formula & symmetry & system & lab value & method & remark & result \\
\hline
ordered In$_{0.8}$Ga$_{0.2}$As$_{0.6}$Sb$_{0.4}$ & R3m & at 3 GPa & - & r2SCAN & - & volume 28.5 Å³ per atom \\
MgMoO$_{4}$ (magnesium molybdate) & I4$_{1}$/amd & - & - & rVV10 & without LO-TO splitting & top optical phonon 921 cm⁻¹ \\
Cs$_{5}$CuO$_{2}$Te & P4/mmm & - & - & PBEsol & - & volume 36.2 Å³ per atom \\
TaO$_{2}$ (tantalum dioxide) & P-3m1 & - & TaO2 (I41/a): volume = 11.31 Å³/atom (diffraction) & HSE06+D3(BJ) & - & volume 12.1 Å³ per atom \\
CoNiCu$_{2}$ & I-4m2 & - & - & LAK & - & net moment 0.61 μB per atom \\
ordered Sr$_{0.5}$Ca$_{0.5}$Sb$_{2}$ & P-1 & - & - & PBEsol & without LO-TO splitting & top optical phonon 175 cm⁻¹ \\
RbY$_{2}$InS$_{4}$ & P-6m2 & - & - & PBEsol & - & hole mass (harmonic mean over directions) 0.841 m_e; shear modulus (Hill average) 27.06 GPa; Young's modulus (Hill average) 68.21 GPa; elastic constant C11 83.54 GPa; elastic constant C12 28.95 GPa \\
CsRbMg$_{3}$SiAs$_{4}$ & P2 & - & - & DD-r2SCANH & - & calculated band gap 2.19 eV \\
ordered MgMnSn$_{0.75}$Ge$_{0.25}$ & I4mm & - & - & PBEsol+DMFT & - & largest lasting moment of a d shell in the paramagnet 3.398 μB; largest instantaneous moment of a d shell 3.564 μB \\
Au3NbTe4 & P-43m & - & - & r2SCAN & - & density 8.013 g/cm³; mean distance to the nearest neighbour 2.719 Å; lattice constant a 6.278 Å; mean distance from the Au site to its 4 nearest neighbours 2.719 Å \\
B2 Rh2 Zn1 & I4/mmm & - & - & r2SCAN & - & density of states within about 0.2 eV of the Fermi level 0.235 states/eV per atom; Drude plasma energy (mean over directions) 3.572 eV; Drude plasma energy (in the basal plane) 4.135 eV; Drude plasma energy (along c) 2.021 eV; resistivity times mean free path, ρλ (mean over directions) 19.49 10⁻¹⁶ Ω m²; resistivity times mean free path, ρλ (in the basal plane) 14.86 10⁻¹⁶ Ω m² \\
Al$_{3}$As$_{2}$Sb & I-4m2 & -1.5% (001) biaxial strain & - & DD-r2SCANH & - & calculated smallest direct gap 2.057 eV \\
Ca$_{2}$CuN$_{2}$ & I4/mmm & - & - & r2SCAN & - & density of states within about 0.2 eV of the Fermi level 0.686 states/eV per atom; Drude plasma energy (mean over directions) 2.675 eV; Drude plasma energy (in the basal plane) 2.775 eV; Drude plasma energy (along c) 2.461 eV; resistivity times mean free path, ρλ (mean over directions) 18.08 10⁻¹⁶ Ω m²; resistivity times mean free path, ρλ (in the basal plane) 17.41 10⁻¹⁶ Ω m² \\
Hg$_{4}$SnSe$_{3}$Te$_{2}$ & R3m & - & - & r2SCAN & - & energy of formation -0.17 eV per atom \\
NbSe$_{2}$IBr & P-1 & - & - & DD-PBE0 & - & calculated smallest direct gap 1.928 eV \\
InAl$_{2}$P$_{2}$Bi & Cm & - & - & PBEsol & - & volume 25.3 Å³ per atom \\
Bi2OS2 & P4/nmm & - & - & r2SCAN+D3(BJ) & - & lowest optical phonon at the zone centre (negative if imaginary) 24.72 cm⁻¹ \\
InSiS$_{3}$ & P-31m & - & - & vdW-DF3-opt2 & - & volume 21.7 Å³ per atom \\
ScAgSSe & R3m & - & - & r2SCAN & - & energy of formation -1.37 eV per atom \\
In$_{3}$GaP$_{3}$Bi & Pmm2 & - & - & MS0 & doubtful: it includes the strain energy of another functional's geometry & energy of formation -0.14 eV per atom \\
GaBi (gallium bismuthide) & P4/nmm & - & - & PBEsol & - & bulk modulus 44 GPa \\
Ga$_{5}$N$_{4}$P & R3m & - & - & PBEsol & - & energy of formation -0.38 eV per atom \\
Al5InSbAs5 & Cm & - & - & PBEsol & - & bulk modulus 60 GPa \\
ordered Mg$_{0.5}$Cd$_{0.5}$S & P3m1 & [1-100] axis strained uniaxially by -2% & - & PBEsol on HSE06 bands + SOC & - & electron mobility at 300 K (mean over directions) 265.6 cm²/(V s); electron mobility at 300 K (along the stress) 268.1 cm²/(V s); electron mobility at 300 K (across the stress, on average) 264.3 cm²/(V s); hole mobility at 300 K (mean over directions) 23.69 cm²/(V s); hole mobility at 300 K (along the stress) 46.49 cm²/(V s); hole mobility at 300 K (across the stress, on average) 12.29 cm²/(V s) \\